Simulation summary

formula  symmetry  case  method  remark  result  experiment
orthorhombic ThVO3  Pnma  -  r2SCAN+U  -  bulk elastic modulus 174 GPa  -
orthorhombic ordered Mg1.5Zn0.5Fe2Pd3Al3  Pmmm  -  r²SCAN  -  magnetic moment 0.00 μB/atom  -
tetragonal PbBi2MgO8  P-421m  -  r²SCAN  -  G 64 GPa; elastic modulus 166 GPa  -
monoclinic ZrB8  C2/m  -  r²SCAN  -  volume per atom 8.3 Å^3/atom  -
tetragonal Zr2Ir3Pt3 (1 1 3)  P4mm  -  r²SCAN  -  E_surf 2.45 J/m²  -
trigonal CsTl2Fe3O6  P321  -  r2SCAN+rVV10  -  maximum local magnetic moment 3.47 μB; saturation magnetization 0.00 T; energy gain of the FM state over the most stable alternative spin configuration -463 meV per magnetic atom  -
triclinic Mg3Co9Si16O39(CN)F9  P1  -  r2SCAN+U+rVV10  -  bulk elastic modulus 38 GPa  -
triclinic LaHfO2(AsO4)  P-1  -  r2SCAN+rVV10  -  calculated minimum direct energy gap 4.43 eV  -
monoclinic CoTa2S6  Pm  -  r2SCAN+rVV10  -  volume per atom 18.9 Å^3/atom  -
orthorhombic BiAsS3  P212121  -  r2SCAN+rVV10  -  E_f -0.28 eV atom⁻¹  -
orthorhombic ScAg2Sn  Pnma  -  r²SCAN  -  D_calc 7.50 g/cm3; ΔE vs. competing phases 199 meV/atom; cohesive energy (E_coh) 3.43 eV atom⁻¹; total DOS at the Fermi energy 0.71 per eV per atom  -
CsLaGe  Pnma  -  r²SCAN  -  E_f -0.44 eV atom⁻¹  -
orthorhombic InVO4  -  -  r²SCAN  -  volume per atom 13.6 Å^3/atom  volume 13.53 Å³/atom (diffraction)
monoclinic BAsO3Se  C2/m  -  r2SCAN+rVV10  -  E_f -1.48 eV atom⁻¹  -
cubic Ti2TcAl  Fm-3m  -  r²SCAN  -  volume per atom 15.3 Å^3/atom  -
cubic K4NbB3N6 (2 1 1)  Im-3m  -  r²SCAN  -  E_surf 0.21 J/m²  -
tetragonal Sr2Ti2AsF5  P4/nmm  -  r2SCAN+U  -  D_calc 4.30 g/cm3; ΔE vs. competing phases -12 meV/atom; total DOS at the Fermi energy 0.01 per eV per atom  -
perovskite GdNiO3  Pnma  U: 5, valence: 3  r2SCAN+U, with Gd³⁺ and U = 5 eV  -  position of the highest occupied 4f level (r2SCAN+U) -5.8 eV; energy position of the first unoccupied 4f state from r²SCAN+U 5.9 eV  -
cubic Lu2ZnS4  Fd-3m  -  HSE06  -  calculated minimum direct energy gap 1.68 eV  Lu2ZnS4 (olivine type, Pnma): band gap 3.7 eV
TaCoSi2  P1  -  r²SCAN  the magnetic order is undecided  maximum local magnetic moment 0.08 μB; saturation magnetization 0.00 T; abs(P(EF)) 0.00 %; energy gain of the FM state over the most stable alternative spin configuration 0.0 meV per magnetic atom  -
tetragonal LaCo2As3  I4/mmm  -  r2SCAN+rVV10  the magnetic order is undecided  magnetic moment 0.00 μB/atom  -
trigonal Nb2V4O9 (10-14)  P-3c1  -  r²SCAN  -  E_surf 1.52 J/m²  -
ZnHfN2  Pca21  -  r²SCAN  -  D_calc 7.78 g/cm3; cohesive energy (E_coh) 5.51 eV atom⁻¹  -
tetragonal SF2  P42/mnm  -  the RPA on formation and cohesion (on r2SCAN's orbitals)  -  ACFDT-RPA formation energy -0.48 eV atom⁻¹; cohesive energy in the random-phase approximation 1.88 eV atom⁻¹  -
rhombohedral CuHfTaTe5  R3m  -  r2SCAN+rVV10  -  volume per atom 27.5 Å^3/atom  -
tetragonal BaZnPtTe3  P4/nmm  -  r²SCAN  -  D_calc 6.88 g/cm3; ΔE vs. competing phases 200 meV/atom; cohesive energy (E_coh) 3.51 eV atom⁻¹; total DOS at the Fermi energy 0.22 per eV per atom  -
monoclinic CaMnAl2O6  P21/c  -  r2SCAN+U+rVV10  -  E_f -2.98 eV atom⁻¹  -
defect chalcopyrite ZnGa2Se4  I-4  -  derived from AFQMC on cohesion (with the RPA's size correction)  -  correlation part of the cohesive energy 1.39 eV atom⁻¹  -
NbWFe4  P63mc  (11-22) surface  r²SCAN  -  E_surf 2.77 J/m²  -
Ra4BaThMo2O12  P-1  -  HSE06  -  maximum local magnetic moment 0.46 μB; saturation magnetization 0.00 T; energy gain of the FM state over the most stable alternative spin configuration -5 meV per magnetic atom  -
tetragonal CaCo2P2  P4/nmm  -  r²SCAN  -  volume per atom 13.9 Å^3/atom  -
monoclinic Zn3MnVN4  P2  -  r²SCAN  -  E_f -0.46 eV atom⁻¹  -